Relaxed structures from a DFT study of interstitial Pd in C (Fd-3m)

They can include metastable forms and reference structures, such as a clean host or a free molecule. Learned potentials proposed many of the starting structures, and made any amorphous part.

A periodic cell (C128Pd, charge -2), relaxed in r2SCAN with forces of up to 0.44 eV/Å left:
129
Lattice="7.1195 -7.1195 0 7.1195 0 7.1195 0 -7.1195 7.1195" pbc="T T T"
C 1.34 -0.448 1.341
C 6.68 -5.779 1.357
C 4.908 -3.997 1.363
C 3.128 -2.218 1.354
C 7.555 -8.44 2.237
C 5.76 -6.664 2.228
C 3.992 -4.888 2.249
C 2.218 -3.072 2.278
C 6.672 -7.574 3.094
C 4.842 -5.777 3.103
C 8.482 -5.786 3.108
C 3.107 -3.988 3.142
C 6.636 -3.997 3.119
C 1.339 -2.209 3.127
C 4.896 -2.223 3.124
C 3.149 -0.462 3.087
C 7.565 -10.215 4.027
C 9.346 -8.473 3.974
C 5.777 -8.448 4.018
C 3.978 -6.681 4.024
C 7.534 -6.704 3.962
C 2.218 -4.885 4.031
C 5.715 -4.926 3.971
C 3.991 -3.106 4.022
C 6.478 -5.968 4.717
C 10.459 -5.897 4.737
C 8.476 -7.6 4.813
C 6.682 -9.322 4.913
C 4.862 -7.588 4.924
C 3.103 -5.783 4.917
C 1.333 -3.991 4.916
C 4.859 -3.994 4.909
C 3.106 -2.213 4.898
C 6.629 -2.212 4.905
C 4.926 -0.456 4.888
C 9.125 -4.378 5.129
C 9.501 -6.765 5.519
Pd 7.416 -4.549 5.609
C 7.568 -12.007 5.805
C 5.801 -10.22 5.803
C 9.337 -10.217 5.8
C 4 -8.467 5.799
C 7.586 -8.421 5.785
C 11.098 -8.422 5.793
C 2.218 -6.68 5.804
C 5.753 -6.688 5.768
C 3.987 -4.885 5.802
C 5.677 -3.035 5.844
C 8.878 -5.604 5.87
C 10.218 -7.524 6.641
C 6.684 -11.114 6.695
C 4.918 -9.33 6.699
C 8.452 -9.319 6.686
C 3.115 -7.571 6.687
C 6.702 -7.511 6.675
C 1.334 -5.784 6.693
C 4.888 -5.771 6.685
C 12.05 -5.789 6.694
C 3.099 -3.99 6.693
C 8.457 -2.255 6.687
C 4.816 -2.159 6.688
C 6.679 -0.451 6.693
C 10.328 -3.99 6.786
C 6.407 -3.768 6.914
C 8.362 -5.56 7.096
C 7.564 -13.794 7.581
C 5.799 -12.008 7.589
C 9.338 -12.007 7.58
C 4.053 -10.223 7.618
C 7.569 -10.219 7.581
C 11.084 -10.205 7.59
C 2.224 -8.463 7.572
C 5.813 -8.428 7.567
C 9.323 -8.412 7.567
C 12.872 -8.424 7.584
C 4.006 -6.67 7.567
C 11.096 -6.638 7.564
C 5.722 -4.852 7.625
C 7.516 -3.058 7.64
C 7.554 -6.628 7.653
C 9.358 -4.792 7.767
C 8.452 -11.116 8.475
C 6.681 -9.334 8.471
C 10.205 -9.319 8.473
C 4.913 -7.552 8.455
C 8.44 -7.553 8.494
C 11.987 -7.541 8.462
C 3.121 -5.78 8.457
C 6.647 -5.759 8.504
C 10.234 -5.753 8.515
C 4.854 -3.995 8.495
C 6.663 -2.174 8.501
C 8.452 -3.921 8.561
C 9.353 -13.799 9.336
C 11.134 -12.003 9.343
C 5.778 -10.237 9.349
C 4.018 -8.456 9.335
C 7.566 -12.003 9.369
C 9.332 -10.231 9.373
C 12.891 -10.217 9.373
C 7.572 -8.459 9.375
C 11.105 -8.443 9.364
C 5.803 -6.659 9.352
C 9.337 -6.671 9.384
C 7.555 -4.865 9.395
C 10.282 -11.125 10.207
C 4.945 -5.789 10.21
C 8.422 -9.378 10.29
C 12.013 -9.335 10.255
C 6.681 -7.565 10.253
C 10.213 -7.574 10.268
C 8.448 -5.775 10.268
C 6.673 -3.985 10.267
C 11.253 -13.851 11.044
C 9.544 -12.086 11.034
C 12.922 -12.011 11.138
C 7.442 -10.221 11.13
C 11.143 -10.236 11.136
C 5.784 -8.45 11.145
C 7.568 -6.678 11.148
C 9.33 -8.486 11.163
C 12.044 -11.122 12.033
C 10.258 -9.363 12.048
C 8.45 -7.58 12.041
C 6.687 -5.784 12.034
C 12.923 -13.804 12.918
C 11.208 -12.046 12.916
C 7.559 -8.477 12.92
C 9.485 -10.28 12.97

A periodic cell (C128Pd, charge -2, net moment 2 μB), relaxed in r2SCAN with forces of up to 0.41 eV/Å left:
129
Lattice="7.1195 -7.1195 0 7.1195 0 7.1195 0 -7.1195 7.1195" pbc="T T T"
C 1.339 -0.448 1.343
C 6.68 -5.78 1.355
C 4.904 -3.997 1.361
C 3.126 -2.219 1.355
C 7.554 -8.439 2.24
C 5.762 -6.665 2.229
C 3.994 -4.888 2.251
C 2.216 -3.074 2.279
C 6.669 -7.569 3.1
C 4.843 -5.779 3.106
C 8.482 -5.782 3.114
C 3.106 -3.988 3.143
C 6.631 -3.987 3.1
C 1.338 -2.208 3.13
C 4.892 -2.221 3.123
C 3.146 -0.461 3.089
C 7.565 -10.216 4.029
C 9.345 -8.47 3.977
C 5.778 -8.448 4.02
C 3.98 -6.682 4.025
C 7.543 -6.697 3.974
C 2.218 -4.887 4.031
C 5.708 -4.92 3.97
C 3.988 -3.105 4.023
C 6.488 -5.951 4.737
C 10.462 -5.901 4.748
C 8.479 -7.597 4.823
C 6.682 -9.323 4.915
C 4.867 -7.585 4.923
C 3.101 -5.784 4.918
C 1.333 -3.992 4.918
C 4.851 -3.99 4.912
C 3.105 -2.211 4.9
C 6.626 -2.197 4.893
C 4.924 -0.456 4.889
C 9.147 -4.401 5.15
C 9.494 -6.755 5.531
Pd 7.412 -4.437 5.454
C 7.567 -12.009 5.805
C 5.8 -10.221 5.804
C 9.338 -10.218 5.801
C 4.001 -8.464 5.8
C 7.585 -8.422 5.79
C 11.099 -8.424 5.796
C 2.217 -6.68 5.805
C 5.756 -6.683 5.777
C 3.986 -4.886 5.803
C 5.686 -3.047 5.846
C 8.86 -5.593 5.881
C 10.219 -7.527 6.648
C 6.685 -11.115 6.696
C 4.916 -9.33 6.699
C 8.453 -9.32 6.687
C 3.114 -7.57 6.69
C 6.703 -7.514 6.68
C 1.334 -5.784 6.694
C 4.888 -5.77 6.687
C 12.051 -5.791 6.697
C 3.1 -3.992 6.694
C 8.456 -2.256 6.69
C 4.822 -2.165 6.69
C 6.679 -0.453 6.692
C 10.325 -3.991 6.792
C 6.422 -3.796 6.921
C 8.364 -5.589 7.11
C 7.563 -13.795 7.581
C 5.798 -12.009 7.589
C 9.338 -12.008 7.581
C 4.049 -10.223 7.619
C 7.568 -10.218 7.58
C 11.089 -10.21 7.591
C 2.222 -8.463 7.574
C 5.81 -8.428 7.567
C 9.325 -8.415 7.569
C 12.876 -8.431 7.584
C 4.006 -6.67 7.567
C 11.099 -6.642 7.569
C 5.731 -4.859 7.625
C 7.524 -3.074 7.636
C 7.553 -6.633 7.657
C 9.357 -4.798 7.769
C 8.453 -11.116 8.473
C 6.679 -9.332 8.469
C 10.209 -9.324 8.473
C 4.91 -7.552 8.457
C 8.441 -7.558 8.493
C 11.99 -7.545 8.464
C 3.12 -5.781 8.459
C 6.652 -5.765 8.506
C 10.238 -5.758 8.517
C 4.859 -4.002 8.495
C 6.665 -2.184 8.498
C 8.453 -3.929 8.562
C 9.351 -13.798 9.338
C 11.133 -12.005 9.344
C 5.769 -10.235 9.34
C 4.013 -8.455 9.336
C 7.565 -12.002 9.367
C 9.334 -10.234 9.37
C 12.892 -10.221 9.373
C 7.574 -8.453 9.369
C 11.107 -8.446 9.365
C 5.8 -6.661 9.354
C 9.338 -6.673 9.385
C 7.556 -4.87 9.395
C 10.281 -11.128 10.212
C 4.942 -5.792 10.213
C 8.424 -9.366 10.273
C 12.013 -9.338 10.257
C 6.679 -7.563 10.251
C 10.215 -7.576 10.269
C 8.449 -5.778 10.27
C 6.673 -3.988 10.269
C 11.25 -13.853 11.049
C 9.554 -12.096 11.045
C 12.92 -12.012 11.139
C 7.43 -10.176 11.071
C 11.14 -10.237 11.139
C 5.778 -8.443 11.141
C 7.567 -6.678 11.148
C 9.331 -8.484 11.162
C 12.043 -11.124 12.035
C 10.254 -9.363 12.05
C 8.451 -7.58 12.04
C 6.685 -5.785 12.035
C 12.922 -13.805 12.92
C 11.208 -12.05 12.92
C 7.558 -8.476 12.918
C 9.478 -10.278 12.976

A periodic cell (C128Pd, charge -1, net moment 1 μB), relaxed in r2SCAN with forces of up to 0.56 eV/Å left:
129
Lattice="7.1195 -7.1195 0 7.1195 0 7.1195 0 -7.1195 7.1195" pbc="T T T"
C 6.688 -5.769 1.312
C 1.366 -0.477 1.294
C 4.067 -3.831 1.776
C 3.316 -2.622 1.991
C 7.561 -8.445 2.203
C 5.756 -6.629 2.194
C 3.706 -4.991 2.379
C 2.099 -3.189 2.421
C 6.666 -7.532 3.074
C 8.46 -5.787 3.082
C 4.83 -5.744 3.093
C 6.703 -3.968 3.094
C 3.115 -0.457 3.125
C 1.279 -2.218 3.153
C 4.974 -2.203 3.195
C 2.922 -4.118 3.338
C 7.534 -10.219 4.004
C 5.781 -8.418 3.951
C 9.326 -8.449 4.015
C 7.555 -6.654 3.975
C 3.983 -6.636 3.97
C 5.752 -4.851 3.967
C 2.111 -4.948 4.128
C 3.985 -3.141 4.085
C 6.692 -9.324 4.838
C 4.884 -7.488 4.8
C 8.418 -3.992 4.832
C 8.448 -7.546 4.881
C 3.08 -5.791 4.917
C 6.655 -5.752 4.854
C 10.23 -5.797 4.855
C 1.28 -4.003 4.937
C 4.884 -4.001 4.919
C 3.104 -2.215 4.918
C 6.673 -2.212 4.896
C 4.889 -0.425 4.907
C 5.822 -10.18 5.702
C 4.041 -8.36 5.657
C 5.776 -6.634 5.741
C 7.539 -11.994 5.794
C 9.327 -10.225 5.795
C 7.566 -8.428 5.76
C 11.113 -8.434 5.793
C 2.213 -6.662 5.774
C 9.328 -6.66 5.769
C 3.988 -4.896 5.795
C 7.537 -4.876 5.751
C 5.778 -3.103 5.79
C 5.114 -9.09 6.375
C 10.039 -4.166 6.488
C 6.694 -11.09 6.635
C 3.098 -7.538 6.613
C 6.696 -7.503 6.646
C 8.431 -2.209 6.627
C 8.46 -9.318 6.662
C 10.224 -7.537 6.671
C 1.324 -5.778 6.67
C 4.885 -5.781 6.666
C 8.408 -5.782 6.657
C 11.989 -5.733 6.69
C 3.106 -3.998 6.676
C 6.667 -3.992 6.668
C 4.887 -2.208 6.675
C 6.663 -0.43 6.67
Pd 3.826 -9.874 7.397
C 2.2 -8.43 7.431
C 5.842 -11.971 7.541
C 7.586 -10.197 7.543
C 5.835 -8.386 7.499
C 3.989 -6.686 7.546
C 7.549 -6.648 7.541
C 9.275 -4.914 7.538
C 7.566 -13.794 7.561
C 9.338 -12.011 7.558
C 11.114 -10.222 7.558
C 9.337 -8.429 7.555
C 12.891 -8.434 7.559
C 11.095 -6.64 7.576
C 5.77 -4.887 7.553
C 7.558 -3.098 7.557
C 5.27 -10.911 8.345
C 8.46 -11.108 8.436
C 6.755 -9.251 8.433
C 10.227 -9.325 8.44
C 4.878 -7.587 8.438
C 8.438 -7.542 8.444
C 11.997 -7.535 8.441
C 3.112 -5.792 8.439
C 6.65 -5.781 8.446
C 4.885 -3.997 8.442
C 6.667 -2.21 8.441
C 10.126 -5.82 8.466
C 8.419 -4 8.472
C 9.352 -13.817 9.319
C 7.574 -12.003 9.326
C 11.113 -12.013 9.326
C 9.34 -10.218 9.326
C 12.889 -10.22 9.327
C 5.952 -10.114 9.333
C 7.586 -8.404 9.325
C 11.11 -8.432 9.326
C 5.76 -6.679 9.333
C 9.281 -6.689 9.337
C 7.523 -4.895 9.345
C 4.036 -8.494 9.467
C 10.229 -11.115 10.209
C 8.453 -9.321 10.213
C 12.004 -9.323 10.205
C 6.664 -7.551 10.234
C 10.211 -7.547 10.214
C 4.879 -5.783 10.222
C 6.647 -3.994 10.228
C 8.395 -5.797 10.257
C 11.111 -13.798 11.113
C 9.334 -12.012 11.088
C 12.877 -12.003 11.117
C 7.556 -10.218 11.101
C 11.112 -10.217 11.093
C 9.33 -8.439 11.101
C 7.524 -6.672 11.128
C 5.804 -8.437 11.162
C 11.999 -11.099 11.992
C 10.227 -9.322 11.962
C 8.435 -7.557 12.005
C 6.646 -5.768 12.021
C 9.282 -10.25 12.825
C 12.879 -13.765 12.921
C 11.086 -12.017 12.866
C 7.539 -8.452 12.888

A periodic cell (C128Pd, charge +3, net moment 1 μB), relaxed in r2SCAN with forces of up to 0.52 eV/Å left:
129
Lattice="7.1195 -7.1195 0 7.1195 0 7.1195 0 -7.1195 7.1195" pbc="T T T"
C 6.701 -5.78 1.331
C 1.292 -0.402 1.348
C 4.212 -4.224 1.583
C 2.9 -2.043 1.553
C 7.526 -8.428 2.223
C 5.753 -6.65 2.208
C 2.138 -3.092 2.278
C 3.756 -5.095 2.413
C 6.65 -7.533 3.1
C 4.852 -5.811 3.147
C 8.447 -5.764 3.107
C 6.704 -3.988 3.121
C 1.276 -2.191 3.14
C 4.89 -2.215 3.109
C 3.087 -0.403 3.136
C 2.996 -3.988 3.209
C 7.548 -10.218 3.994
C 5.774 -8.428 3.98
C 9.322 -8.431 4.009
C 3.984 -6.681 4.019
C 7.547 -6.649 3.989
C 2.159 -4.899 4.05
C 5.751 -4.866 3.986
C 3.984 -3.111 4.007
C 6.701 -9.311 4.844
C 4.892 -7.522 4.861
C 8.442 -7.541 4.883
C 3.096 -5.781 4.909
C 6.65 -5.759 4.87
C 10.207 -5.795 4.864
C 1.315 -3.987 4.898
C 4.875 -3.992 4.892
C 8.413 -4.005 4.863
C 3.104 -2.204 4.89
C 6.658 -2.215 4.892
C 4.882 -0.43 4.893
C 5.844 -10.205 5.721
C 4.013 -8.403 5.742
C 7.582 -12.004 5.759
C 9.34 -10.218 5.775
C 7.571 -8.425 5.765
C 11.112 -8.438 5.778
C 2.21 -6.67 5.788
C 9.322 -6.665 5.773
C 5.774 -6.639 5.765
C 3.987 -4.882 5.785
C 7.526 -4.881 5.767
C 5.763 -3.099 5.779
C 5.16 -9.099 6.434
C 10.023 -4.21 6.505
C 6.749 -11.096 6.607
C 6.7 -7.504 6.649
C 8.471 -9.315 6.655
C 3.11 -7.543 6.681
C 10.223 -7.55 6.663
C 1.334 -5.774 6.67
C 4.883 -5.765 6.667
C 8.393 -5.798 6.65
C 12.006 -5.766 6.679
C 3.107 -3.988 6.669
C 6.647 -3.991 6.667
C 4.878 -2.209 6.669
C 8.416 -2.221 6.681
C 6.659 -0.432 6.675
Pd 3.929 -10.078 7.432
C 5.923 -12.014 7.474
C 7.604 -10.198 7.539
C 5.843 -8.382 7.546
C 7.556 -13.782 7.557
C 9.34 -11.999 7.556
C 11.112 -10.219 7.559
C 2.171 -8.417 7.58
C 9.34 -8.435 7.557
C 12.882 -8.438 7.558
C 3.993 -6.653 7.56
C 7.547 -6.656 7.56
C 11.1 -6.669 7.572
C 5.764 -4.879 7.56
C 9.259 -4.937 7.554
C 7.528 -3.103 7.563
C 8.465 -11.102 8.444
C 5.4 -11.02 8.371
C 6.752 -9.264 8.438
C 10.227 -9.329 8.446
C 8.434 -7.559 8.448
C 4.887 -7.537 8.439
C 3.106 -5.765 8.449
C 6.652 -5.771 8.448
C 4.88 -3.989 8.449
C 11.994 -7.552 8.45
C 10.11 -5.875 8.453
C 8.405 -3.994 8.454
C 6.646 -2.206 8.451
C 9.329 -13.767 9.341
C 7.577 -11.996 9.336
C 11.112 -11.999 9.338
C 9.341 -10.215 9.339
C 12.885 -10.22 9.339
C 7.582 -8.418 9.342
C 11.106 -8.444 9.341
C 5.769 -6.659 9.343
C 7.529 -4.886 9.347
C 5.929 -10.126 9.357
C 3.992 -8.415 9.369
C 9.276 -6.714 9.355
C 10.226 -11.109 10.224
C 8.453 -9.33 10.233
C 12.002 -9.327 10.223
C 6.662 -7.552 10.23
C 10.213 -7.57 10.24
C 4.881 -5.768 10.229
C 8.412 -5.786 10.243
C 6.653 -3.988 10.232
C 11.117 -13.779 11.12
C 9.33 -11.999 11.109
C 12.888 -12.002 11.119
C 7.557 -10.216 11.123
C 11.114 -10.22 11.112
C 9.33 -8.45 11.129
C 5.771 -8.439 11.124
C 7.535 -6.669 11.13
C 12.006 -11.098 11.997
C 10.231 -9.341 12.002
C 8.438 -7.559 12.018
C 6.661 -5.77 12.012
C 12.89 -13.782 12.903
C 11.112 -12.026 12.877
C 9.292 -10.24 12.876
C 7.542 -8.444 12.903

A periodic cell (C128Pd, charge +1, net moment 3 μB), relaxed in r2SCAN with forces of up to 0.43 eV/Å left:
129
Lattice="7.1195 -7.1195 0 7.1195 0 7.1195 0 -7.1195 7.1195" pbc="T T T"
C 6.684 -5.779 1.323
C 3.135 -2.211 1.339
C 1.358 -0.447 1.327
C 4.912 -3.947 1.388
C 7.589 -8.456 2.218
C 5.813 -6.673 2.213
C 4.025 -4.886 2.237
C 2.246 -3.115 2.228
C 6.706 -7.561 3.104
C 4.924 -5.787 3.108
C 8.488 -5.791 3.106
C 3.135 -4.011 3.121
C 6.709 -4.022 3.101
C 4.927 -2.265 3.087
C 1.362 -2.22 3.112
C 3.148 -0.445 3.116
C 7.585 -10.214 4.005
C 9.374 -8.456 4.002
C 5.813 -8.444 3.993
C 4.039 -6.68 3.993
C 7.597 -6.677 3.996
C 2.255 -4.905 4.009
C 5.816 -4.906 3.995
C 4.03 -3.133 3.998
C 4.909 -0.64 4.81
C 6.702 -9.326 4.891
C 4.927 -7.562 4.887
C 8.49 -7.561 4.888
C 3.148 -5.794 4.886
C 6.708 -5.791 4.886
C 10.272 -5.778 4.909
C 1.387 -3.964 4.912
C 4.925 -4.024 4.886
C 8.493 -4.022 4.886
C 6.728 -2.29 4.867
C 3.138 -2.244 4.89
C 5.805 -10.2 5.785
C 9.395 -10.215 5.782
C 11.137 -8.514 5.765
C 4.032 -8.447 5.777
C 7.598 -8.445 5.779
C 2.259 -6.683 5.768
C 5.816 -6.676 5.777
C 9.38 -6.672 5.779
C 4.035 -4.907 5.778
C 7.597 -4.907 5.777
C 5.82 -3.147 5.773
C 7.732 -11.821 5.963
C 6.7 -11.056 6.723
C 4.916 -9.324 6.678
C 8.499 -9.326 6.669
C 3.144 -7.565 6.67
C 6.707 -7.562 6.668
C 10.287 -7.552 6.652
C 1.377 -5.781 6.69
C 4.926 -5.793 6.668
C 8.487 -5.787 6.67
C 3.151 -4.014 6.669
C 6.709 -4.024 6.668
C 10.208 -3.947 6.68
C 4.926 -2.265 6.669
C 8.51 -2.266 6.668
C 6.786 -0.645 6.683
C 11.857 -5.524 6.853
C 7.574 -13.813 7.538
C 9.396 -8.447 7.545
C 9.39 -12.023 7.576
C 11.157 -10.253 7.555
C 4.016 -10.204 7.576
C 7.605 -10.196 7.581
C 2.249 -8.457 7.559
C 12.95 -8.516 7.574
C 5.815 -8.447 7.561
C 4.033 -6.677 7.56
C 7.598 -6.678 7.554
C 11.131 -6.634 7.581
C 5.815 -4.907 7.557
C 9.357 -4.886 7.567
C 7.594 -3.134 7.563
C 5.783 -11.9 7.658
C 8.491 -11.126 8.449
C 6.705 -9.346 8.444
C 10.276 -9.348 8.437
C 8.502 -7.571 8.427
C 12.062 -7.553 8.425
C 3.144 -5.789 8.449
C 6.707 -5.794 8.447
C 4.926 -4.014 8.443
C 4.924 -7.565 8.451
C 10.255 -5.779 8.46
C 8.475 -4.011 8.459
C 6.703 -2.243 8.456
C 9.373 -13.8 9.339
C 7.597 -12.024 9.33
C 11.135 -12.021 9.321
C 5.812 -10.23 9.35
C 9.383 -10.246 9.328
C 12.931 -10.214 9.315
C 4.033 -8.457 9.344
C 7.613 -8.499 9.292
C 11.168 -8.448 9.316
C 5.821 -6.681 9.335
C 9.408 -6.68 9.304
C 7.583 -4.903 9.337
C 10.264 -11.125 10.223
C 8.502 -9.374 10.213
C 12.045 -9.328 10.215
C 6.72 -7.643 10.172
C 10.287 -7.573 10.211
C 4.904 -5.776 10.215
C 8.523 -5.815 10.188
C 6.678 -3.962 10.203
C 7.839 -6.959 10.876
C 12.753 -11.819 10.978
C 11.175 -13.81 11.137
C 9.381 -12.024 11.115
C 7.609 -10.273 11.103
C 11.131 -10.197 11.109
C 5.82 -8.559 11.056
C 9.423 -8.502 11.102
Pd 6.842 -5.772 11.875
C 11.989 -11.055 12.008
C 10.271 -9.347 12.007
C 8.546 -7.647 11.99
C 5.871 -7.256 12.842
C 11.056 -11.903 12.925
C 9.364 -10.232 12.9
C 7.66 -8.561 12.893
C 12.719 -13.172 13.149

A periodic cell (C128Pd, charge -2), relaxed in r2SCAN with forces of up to 0.74 eV/Å left:
129
Lattice="7.1195 -7.1195 0 7.1195 0 7.1195 0 -7.1195 7.1195" pbc="T T T"
C 4.871 -3.927 1.246
C 6.662 -5.768 1.34
C 3.102 -2.183 1.296
C 1.329 -0.427 1.316
C 3.89 -4.718 2.069
C 7.588 -8.492 2.192
C 5.844 -6.782 2.226
C 2.174 -3.066 2.179
C 6.739 -7.696 3.039
C 3.035 -3.894 3.019
C 4.875 -2.127 3.036
C 8.405 -5.761 3.106
C 1.336 -2.215 3.085
C 3.101 -0.41 3.088
C 5.25 -6.303 3.462
Pd 5.088 -4.517 3.586
C 3.905 -2.94 3.843
C 7.531 -6.771 3.939
C 7.578 -10.241 3.985
C 5.779 -8.544 3.989
C 9.331 -8.425 3.986
C 4.014 -6.808 4.05
C 2.251 -4.869 3.968
C 6.291 -6.248 4.573
C 3.123 -2.19 4.849
C 6.682 -9.378 4.878
C 8.435 -7.559 4.864
C 3.157 -5.785 4.879
C 10.21 -5.76 4.872
C 1.358 -4.003 4.871
C 8.467 -3.912 4.866
C 6.664 -2.189 4.876
C 4.888 -0.414 4.873
C 4.805 -7.741 4.951
C 6.378 -4.945 5.03
C 5.221 -4.232 5.394
C 9.375 -10.227 5.747
C 9.307 -6.642 5.75
C 7.573 -12.002 5.764
C 5.781 -10.243 5.77
C 3.957 -8.524 5.797
C 7.566 -8.463 5.76
C 11.119 -8.423 5.763
C 5.688 -6.863 5.781
C 2.222 -6.66 5.766
C 7.557 -4.663 5.795
C 4.033 -4.942 5.868
C 5.828 -3.026 5.905
C 8.474 -9.339 6.635
C 6.662 -7.584 6.644
C 8.399 -5.734 6.61
C 10.218 -3.976 6.638
C 6.68 -11.12 6.655
C 4.88 -9.347 6.652
C 3.103 -7.562 6.662
C 10.225 -7.531 6.652
C 4.883 -5.861 6.714
C 1.34 -5.77 6.657
C 12.009 -5.763 6.657
C 3.138 -4.004 6.66
C 4.891 -2.172 6.685
C 8.455 -2.184 6.66
C 6.67 -0.415 6.662
C 6.743 -3.873 6.791
C 9.358 -11.993 7.531
C 3.995 -10.194 7.509
C 7.578 -10.211 7.522
C 2.214 -8.418 7.54
C 5.785 -8.433 7.523
C 9.346 -8.432 7.535
C 7.547 -6.647 7.516
C 9.312 -4.867 7.516
C 7.554 -13.764 7.554
C 5.77 -11.993 7.55
C 11.127 -10.216 7.552
C 12.897 -8.422 7.561
C 3.995 -6.688 7.572
C 11.121 -6.644 7.554
C 5.809 -4.887 7.582
C 7.589 -3.051 7.607
C 8.481 -11.113 8.403
C 6.687 -9.272 8.375
C 10.238 -9.329 8.433
C 12.018 -7.553 8.45
C 4.892 -7.541 8.426
C 8.465 -7.522 8.419
C 3.103 -5.773 8.44
C 6.682 -5.772 8.445
C 10.232 -5.735 8.421
C 4.894 -4.001 8.442
C 8.45 -3.966 8.436
C 6.684 -2.206 8.451
C 5.828 -10.117 9.234
C 9.317 -13.762 9.336
C 11.11 -12.003 9.328
C 7.573 -11.95 9.301
C 9.344 -10.209 9.315
C 12.904 -10.238 9.325
C 11.125 -8.452 9.325
C 3.999 -8.389 9.291
C 7.574 -8.403 9.301
C 5.782 -6.656 9.326
C 9.364 -6.639 9.32
C 7.574 -4.881 9.327
C 6.865 -10.895 10.014
C 10.215 -11.116 10.212
C 12.006 -9.373 10.212
C 8.478 -9.276 10.205
C 10.246 -7.561 10.218
C 6.679 -7.534 10.212
C 4.888 -5.768 10.216
C 8.473 -5.762 10.216
C 6.681 -4.003 10.217
C 7.591 -10.152 11.048
C 11.106 -13.767 11.104
C 9.307 -11.99 11.113
C 12.901 -12.005 11.105
C 11.105 -10.242 11.105
C 5.771 -8.419 11.095
C 9.352 -8.422 11.096
C 7.571 -6.651 11.102
C 12.006 -11.123 11.995
C 10.214 -9.347 11.998
C 8.457 -7.541 11.994
C 6.679 -5.768 11.995
C 12.898 -13.769 12.886
C 11.106 -12.001 12.883
C 9.338 -10.196 12.871
C 7.555 -8.422 12.881

A periodic cell (C128Pd, charge +2), relaxed in r2SCAN with forces of up to 0.32 eV/Å left:
129
Lattice="7.1195 -7.1195 0 7.1195 0 7.1195 0 -7.1195 7.1195" pbc="T T T"
C 6.693 -5.781 1.331
C 3.138 -2.216 1.343
C 1.36 -0.451 1.33
C 4.919 -3.955 1.384
C 7.588 -8.457 2.221
C 5.817 -6.674 2.219
C 4.031 -4.892 2.239
C 2.247 -3.119 2.233
C 6.707 -7.562 3.11
C 4.928 -5.79 3.114
C 8.488 -5.792 3.108
C 3.14 -4.014 3.121
C 6.71 -4.023 3.105
C 4.929 -2.269 3.087
C 1.362 -2.222 3.113
C 3.144 -0.45 3.112
C 7.58 -10.213 4.005
C 9.373 -8.458 4.003
C 5.813 -8.444 3.996
C 4.041 -6.682 3.998
C 7.598 -6.677 3.999
C 2.263 -4.911 4.013
C 5.819 -4.908 4
C 4.034 -3.136 3.999
C 4.927 -0.618 4.788
C 6.702 -9.326 4.894
C 4.929 -7.562 4.891
C 8.491 -7.562 4.89
C 3.152 -5.798 4.893
C 6.71 -5.793 4.891
C 10.265 -5.779 4.902
C 1.376 -3.983 4.901
C 4.928 -4.025 4.889
C 8.493 -4.022 4.89
C 6.73 -2.288 4.872
C 3.142 -2.244 4.884
C 5.8 -10.199 5.783
C 9.391 -10.222 5.785
C 11.15 -8.505 5.767
C 4.034 -8.45 5.781
C 7.6 -8.446 5.782
C 2.268 -6.693 5.775
C 5.818 -6.678 5.781
C 9.382 -6.673 5.782
C 4.038 -4.908 5.781
C 7.599 -4.907 5.78
C 5.821 -3.146 5.775
C 7.715 -11.871 5.946
C 6.705 -11.07 6.707
C 4.919 -9.325 6.682
C 8.501 -9.331 6.667
C 3.15 -7.57 6.677
C 6.71 -7.563 6.672
C 10.294 -7.552 6.651
C 1.375 -5.793 6.683
C 4.928 -5.793 6.672
C 8.487 -5.789 6.674
C 3.148 -4.016 6.667
C 6.71 -4.024 6.673
C 10.214 -3.96 6.694
C 4.929 -2.26 6.667
C 8.504 -2.264 6.679
C 6.765 -0.609 6.698
C 11.909 -5.542 6.875
C 7.577 -13.81 7.548
C 9.399 -8.449 7.545
C 9.387 -12.021 7.573
C 4.021 -10.209 7.579
C 7.612 -10.203 7.576
C 11.155 -10.25 7.552
C 2.252 -8.461 7.563
C 12.945 -8.509 7.575
C 5.818 -8.449 7.565
C 4.036 -6.679 7.563
C 7.601 -6.681 7.559
C 11.145 -6.649 7.586
C 5.814 -4.904 7.559
C 9.357 -4.893 7.574
C 7.594 -3.136 7.57
C 5.806 -11.905 7.658
C 8.491 -11.129 8.447
C 6.707 -9.351 8.444
C 10.276 -9.348 8.437
C 8.505 -7.575 8.431
C 12.064 -7.558 8.435
C 3.139 -5.793 8.444
C 4.92 -4.008 8.438
C 4.926 -7.568 8.457
C 6.706 -5.794 8.45
C 10.259 -5.782 8.463
C 8.475 -4.014 8.47
C 6.702 -2.239 8.454
C 9.37 -13.8 9.338
C 7.599 -12.024 9.335
C 11.124 -12.013 9.31
C 5.815 -10.236 9.348
C 9.38 -10.245 9.327
C 12.924 -10.205 9.31
C 4.036 -8.461 9.346
C 7.621 -8.498 9.297
C 11.166 -8.448 9.32
C 5.824 -6.677 9.338
C 9.407 -6.691 9.311
C 7.574 -4.907 9.347
C 10.257 -11.119 10.219
C 8.505 -9.376 10.216
C 12.04 -9.321 10.214
C 6.73 -7.647 10.188
C 10.288 -7.578 10.218
C 4.88 -5.767 10.203
C 8.532 -5.821 10.21
C 6.666 -3.945 10.202
C 12.689 -11.766 10.97
C 7.858 -6.973 10.954
C 11.161 -13.805 11.121
C 9.377 -12.021 11.113
C 7.61 -10.273 11.106
C 11.114 -10.178 11.108
C 5.829 -8.562 11.05
C 9.431 -8.513 11.11
Pd 6.783 -5.763 11.75
C 11.958 -11.019 11.999
C 10.268 -9.346 12.011
C 8.573 -7.669 12.001
C 5.912 -7.204 12.811
C 11.062 -11.902 12.904
C 9.366 -10.235 12.903
C 7.653 -8.552 12.899
C 12.654 -13.11 13.021
